Simulation summary

| compound | symmetry | case | lab value | functional | result |
|---|---|---|---|---|---|
| CdCl2 | R-3m, no. 166 | - | band gap = 6.4 eV (single crystal, near-normal-incidence reflectance) | hybrid DFT (HSE06) | theoretical min. direct gap 5.12 eV |
| Nb3Be2 | P4/mbm, no. 127 | - | - | DFT-PBE | formation enthalpy -0.13 eV/atom |
| β-PtO2 | - | temperature: 300, grain: 20, mass of: Pt, mass: 72.6 | - | Boltzmann equation in r2SCAN, with Pt's mass set to 72.6 | relative coherence contribution to the lattice thermal conductivity at 300 K (BTE, r2SCAN, one element's mass changed) 0.0 %; four-phonon scattering fraction for heat-carrying modes at 300 K from the Boltzmann transport equation with r2SCAN and an altered atomic mass for one element 2 %; mean free path above which phonons carry half of the heat at 300 K (Boltzmann transport equation, r²SCAN, altered mass for one element) 93.6 nm; average lattice thermal conductivity at 300 K for a grain size of 20 nm (BTE, r2SCAN, atomic mass of one element modified) 19.81 W/(m·K) |
| Tl2PbSe3 | I4/mmm | - | - | DFT (r2SCAN) | formation enthalpy -0.44 eV/atom |
| KBeNbO4 | Pna2_1, no. 33 | - | - | DFT (r2SCAN) | crystal density 3.21 g/cm³; energy relative to competing phases 111 meV atom⁻¹; cohesion energy 5.93 eV/atom |
| Cs2TlSb | Fm-3m, no. 225 | - | - | HSE06, of the electrons alone, at long wavelengths | optical birefringence 0.000; refractive index 4.470 |
| Cs2TlInCl6 | P2_1/c, no. 14 | - | - | r2SCAN+rVV10 | formation enthalpy -1.83 eV/atom |
| Li2Ba4Cd3As6 | Cmcm | - | - | r2SCAN+rVV10 | crystal density 5.60 g/cm³; energy relative to competing phases -27 meV atom⁻¹; cohesion energy 3.33 eV/atom |
| Cs3Ge2I2Cl5 | I4/mmm, no. 139 | - | - | r2SCAN+rVV10 | formation enthalpy -1.53 eV/atom |
| ScTaO3F2 | C2/c, no. 15 | - | - | DFT (r2SCAN) | cell volume per atom 13.2 Å^3/atom |
| SiClF2 | P-1, no. 2 | - | - | hybrid DFT (HSE06) | theoretical bandgap energy 2.67 eV |
| TlTe3 | Cmcm | - | - | r2SCAN+rVV10 | solar absorptance αs (flat surface) 32 %; −Re(ε)/Im(ε) at a wavelength of 633 nm 4.08; R at 633 nm 72 % |
| CsCaLaTe3 | Cmcm, no. 63 | element: Cs | - | DFT-PBEsol | lowest PBEsol frequency among zone-center optical phonons and cell-doubling modes 11 cm⁻¹ |
| KLuS2 | R-3m, no. 166 | - | optical gap = 4.03 eV (at room temperature, by photoluminescence excitation, on Eu-doped single-crystalline platelets) | hybrid DFT (HSE06) | theoretical bandgap energy 3.27 eV |
| CaHf2TaHg2 | P4/mmm, no. 123 | - | - | DFT (r2SCAN) | crystal density 12.26 g/cm³; energy relative to competing phases 81 meV atom⁻¹; cohesion energy 4.15 eV/atom; DOS at EF 0.79 per eV per atom |
| NiSi2P3 | Imm2, no. 44 | - | - | DFT (r2SCAN) | lowest principal value of ρe-ph at 300 K from the r2SCAN functional 21.98 μΩ-cm |
| Cd3PI3 | Pmm2, no. 25 | - | - | r2SCAN+rVV10 | cell volume per atom 35.2 Å^3/atom |
| La3RhIr2Sn3 | P-62m, no. 189 | element: Ir | - | DFT (r2SCAN) | average Ir 4f7/2 screening shift 0.21 eV |
| Cu2ZnGa | Pnma, no. 62 | wavelength: 633, thickness: 10 | - | r2SCAN, from the optical spectrum | intraband plasma energy ħω_p 7.92 eV |
| Sr3Ca2SnS6 | P1, no. 1 | - | - | hybrid DFT (HSE06) | theoretical bandgap energy 2.43 eV |
| Nb2O5 | Cm | no spin | Nb2O5 (phase not stated): density = 4.5 g/cm³, cohesive energy = 6.85 eV per atom (atomization enthalpy at 298 K, from measured heats, thermochemical cycle) | DFT (r2SCAN) | crystal density 4.29 g/cm³; cohesion energy 6.72 eV/atom |
| CsBrCl2 | Pnma, no. 62 | - | - | r2SCAN+rVV10 | pressure coefficient of the mean refractive index 55.43 10⁻³ per GPa; maximum stress-optic coefficient 134.5 per TPa; maximum M2 (longitudinal acoustic mode) 146.17 10⁻¹⁵ s³/kg; largest Brillouin scattering figure of merit n⁷p²/ρv 1635.5 10⁻⁹ m² s/kg |
| MgAg2Zn | Fm-3m | - | - | DFT (r2SCAN) | net spin moment 0.00 μ_B/atom |
| Pd2Bi2Sb | R3m | - | - | DFT (r2SCAN) | cell volume per atom 24.9 Å^3/atom |
| ordered Ba0.5Ca0.5CuSi | P-3m1, no. 164 | - | - | DFT (r2SCAN) | crystal density 4.44 g/cm³; energy relative to competing phases 53 meV atom⁻¹; cohesion energy 3.90 eV/atom; DOS at EF 0.69 per eV per atom |
| Zr3Nb6Ge2C7 | P-3m1, no. 164 | - | - | DFT (r2SCAN) | theoretical bandgap energy 0.00 eV |
| CaPrCo2O6 | R32 | - | - | DFT (r2SCAN) | formation enthalpy -2.25 eV/atom |
| TlBa2PaO6 | C2/m, no. 12 | - | - | DFT (r2SCAN) | net spin moment 0.00 μ_B/atom |
| SnSO4 | P21/m | - | - | the Bethe-Salpeter equation (on r2SCAN's bands) | BSE binding energy of the lowest singlet exciton 0.668 eV; first bright exciton energy above S1 0.000 meV; energy difference ΔE between the first non-dark singlet state and the lowest singlet state 0.000 meV; total oscillator strength of the first bright excitonic transition 5.20 per nm³; oscillator strength f of the lowest-energy bright exciton, maximized over light polarization 15.6 per nm³; exciton singlet–triplet splitting 1054.1 meV |
| Li2Cd3 | P4/mbm, no. 127 | - | - | DFT (r2SCAN) | net spin moment 0.00 μ_B/atom |
| BaPt2Cd2 | I4/mmm | wavelength: 633, thickness: 10 | - | DFT-PBEsol | color coordinate difference a* − b* 0.00 |
| Y2NiAs2 | P6_3/mmc, no. 194 | - | - | r2SCAN+rVV10 | cell volume per atom 20.4 Å^3/atom |